Simulation summary

Formula & Space group & Case & Functional & Remark & Computed VBM–CBM gap [eV] & lab value \\
\hline
TiLi2 & P6/mmm, #191 & - & PBEsol+DMFT & - & 0.0 & - \\
SrPb3Te4 & Cmmm, #65 & - & RS-DDH & - & 1.3 & - \\
B2Ga2Al3Sb7 & R3m, #160 & - & PBEsol0 & - & 0.7 & - \\
InTe & R-3m & -2.4% biaxial strain in the (0001) plane, other dimensions held & r2SCAN+D3(BJ) & doubtful: two programs disagree under rev-vdW-DF2 & 0.7 & unstrained InTe (tetragonal TlSe-type, I4/mcm): band gap 0.4 eV (77 K, scanning tunnelling spectroscopy) \\
GeSb2Se4 & R-3m & at 0.5 GPa & HSE06 hybrid DFT & - & 0.3 & - \\
PbSi3C3Sn & Pm, #6 & - & DFT (PBEsol) & - & 0.0 & - \\
In2GaAsSb2 & P3m1 & - & HSEsol & - & 0.0 & - \\
In3Al3Sb2As4 & P3m1 & at 1 GPa & revM11 & - & 5.0 & - \\
Mg2V2O7 & P-1 & +1.6% uniaxial strain along [100], other dimensions held & r2SCAN+rVV10 & - & 3.1 & - \\
MgCdSSe & P3m1, #156 & (0001) biaxial strain, ε_∥ = +3%, ε_⊥ = 0 & r2SCAN meta-GGA & - & 1.7 & - \\
HfSc3Ga4Sb4 & I4mm & - & OFR2 & - & 0.0 & - \\
AgAuN4Te2 & P-1 & -0.75% uniaxial strain along [010] & HISS & - & 0.7 & - \\
Sb2Se2Te & R-3m & -3% uniaxial strain along [11-20], other dimensions held & HSE06+D3(BJ) & doubtful: the k-points may have missed a band edge, or a crossing of bands & 0.3 & - \\
InBAl2Sb4 & I-4, #82 & - & DFT-LDA & - & 0.6 & - \\
PtSi2 & Pnnm, #58 & - & LAK & - & 0.0 & - \\
Cu3Sc3SiSe8 & P-4, #81 & (001) biaxial strain, ε_∥ = -3.6%, ε_⊥ = 0 & HSE06 hybrid DFT & - & 2.3 & - \\